cubic GdP (space group Fm-3m, #225), (001) surface plane, thickness t = 11.3 Å / r2SCAN / magnetic moment: 3.5 μB/atom
BaPdO3 (space group C2/m) / HISS / computed smallest direct gap: 4.327 eV
rhombohedral Ba8V7O22 (space group R-3m, #166), Mo atom occupying a vanadium lattice site (Mo_{V}) (site 4 of 4), site fraction 1/7 / r²SCAN+D3(BJ)-ATM / density of states within about 0.4 eV of the Fermi level: 0.288 states/eV per atom / spin polarisation near the Fermi level: 87.51 % / net spin moment of the cell: 8 μB / largest spin moment on one atom: 1.768 μB
RbK3Na2Li2Te4 (space group Fmm2) / HSE06 / electron effective mass: 0.24 m_e
Sc3Sb2S (space group P-3m1) / HSEsol+SOC / computed band gap: 0.0 eV
LaPdGa2Si (space group C2), Ni substituting for Si, 1 in 5 / r2SCAN / density of states within about 0.4 eV of the Fermi level: 0.376 states/eV per atom
Pt7In (space group Fm-3m), Ga substituting for In, 1 in 8 / r²SCAN+SOC (remark: doubtful: it includes the strain energy of another functional's geometry) / substitution energy: -0.1 eV
PtAg2 (space group P-3m1), (10-11) surface, 4.6 Å film / LDA / work function: 5.3 eV
trigonal Mo2C (space group P-31m, #162), Ge atom occupying a C lattice site (Ge_{C}) (site 2 of 2), site fraction 1/9 / vdW-DF3-opt1 / density of states within about 0.4 eV of the Fermi level: 0.668 states/eV per atom
YCo2Ge2 (space group P4/nmm), (100) surface, 4.0 Å film / PBEsol / work function: 4.2 eV
rhombohedral Ta3In2Se6 (space group R32, #155) / PBEsol / lattice constant a: 5.957 Å / lattice constant c: 24.60 Å / density: 8.212 g/cm³ / mean distance to the nearest neighbour: 2.685 Å / shortest distance between two atoms: 2.582 Å
cubic TaTi3C4 (space group Pm-3m, #221), Ge atom occupying a C lattice site (Ge_{C}) (next to 2 Ta and 4 Ti), site fraction 1/16 / rev-vdW-DF2 / density of states within about 0.4 eV of the Fermi level: 0.286 states/eV per atom
CaMgF4, (001) film, about 8 Å thick (on the ordered crystal's own axes), with Cl for the outermost F / HSE06 / computed band gap: 6.5 eV
monoclinic Ag2SiSe3 (space group P21/c, #14), Sb atom occupying a Se lattice site (Sb_{Se}) (4-fold site), site fraction 1/12 / PBEsol / computed gap between filled and empty levels: 0.059 eV
tetragonal TaMo (space group I4/mmm, #139), (110) surface plane, thickness t = 8.0 Å / PBEsol / surface energy: 3.5 J/m2
cubic Cs2TiF6 (space group Fm-3m, #225) / HSE06 / volume: 22 Å³/atom [observed: Cs2TiF6 (P-3m1): volume = 18.59 Å³/atom (295 K, diffraction)]
orthorhombic ordered SnZnTe1.25Se0.75 (space group Cmm2, #35) / LDA (remark: doubtful: it includes the strain energy of another functional's geometry) / energy of mixing from SnZnSe2 and SnZnTe2 in the Pmn21 structure: 14.14 meV/atom
monoclinic La3Pd4Zn4 (space group C2/m, #12), Li atom occupying a Pd lattice site (Li_{Pd}) (next to 3 La and 6 Zn), site fraction 1/12 / HSE06 (remark: doubtful: it includes the strain energy of another functional's geometry) / substitution energy: 1.8 eV
rhombohedral Hf2GaC (space group R3m, #160), Sn atom occupying a Ga lattice site (Sn_{Ga}), site fraction 1/7 / LDA (remark: doubtful: it includes the strain energy of another functional's geometry) / substitution energy: -0.4 eV
Ti4AlSnC2 (space group P-6m2), (11-20) surface, 6.2 Å film / PBEsol / density of states within about 0.2 eV of the Fermi level: 0.792 states/eV per atom
W6Ag, (110) film, approx. thickness: 8 Å, orientation: {521} (parent cubic basis) / r2SCAN / work function: 4.0 eV
tetragonal HfZrMoZn (space group P4mm, #99), neutral antisite Zr on the Zn sublattice (Zr_{Zn}), vs. pure elements, 32 atoms/cell / HSE06 (remark: doubtful: it includes the strain energy of another functional's geometry) / formation energy: 1.5 eV
H3CuZnO3Cl (space group P21/m), neutral H vacancy (site 1 of 2), 36-atom cell / PBEsol / net spin moment of the cell: 3 μB / largest spin moment on one atom: 0.607 μB
orthorhombic SrPd4Si (space group Pmma, #51), neutral missing Si atom (v_{Si}), vs. pure elements, 24 atoms/cell / OFR2 (remark: doubtful: it includes the strain energy of another functional's geometry) / formation energy: 2.7 eV
monoclinic Hg3SSe2 (space group Cc, #9) / PBEsol / formation energy: -0.2 eV/atom
cubic SrPbAl2O6 (space group Fm-3m, #225) / MACE-MPA-0 (machine-learned potential) / bulk modulus: 129 GPa
tetragonal Mg2TaPd9 (space group P4/mmm, #123), neutral missing Pd atom (v_{Pd}) (site 4 of 4), 24-atom host supercell / r2SCAN / density of states within about 0.4 eV of the Fermi level: 0.607 states/eV per atom
orthorhombic Cs5HBr4 (space group Fmmm, #69) / DD-r²SCANH / computed widest gap near the Fermi level: 5.471 eV / computed gap between filled and empty levels: 5.471 eV
wurtzite-kesterite Cu2ZnSiS4, Bi atom occupying a Si lattice site (Bi_{Si}), site fraction 1/4 / r²SCAN0 / computed widest gap near the Fermi level: 2.024 eV / computed gap between filled and empty levels: 1.470 eV / net spin moment of the cell: 0.998 μB / largest spin moment on one atom: 0.158 μB [observed: undoped Cu2ZnSiS4 (α, orthorhombic): band gap = 3.04 eV]
trigonal HfTi2MoN4 (space group P-3m1, #164), (11-20) surface plane, thickness t = 5.9 Å / optB88-vdW (remark: doubtful: it includes the strain energy of another functional's geometry) / surface energy: 2.3 J/m2
trigonal Ni2AgIn (space group P-3m1, #164), Mg atom occupying an In lattice site (Mg_{In}) (6-fold site), site fraction 1/9 / HSE06 (remark: doubtful: it includes the strain energy of another functional's geometry) / substitution energy: 0.4 eV
monoclinic ordered GeSe0.5Te0.5 (space group Cm, #8), (010) surface plane, thickness t = 4.0 Å / vdW-DF3-opt2 / computed smallest direct gap: 1.070 eV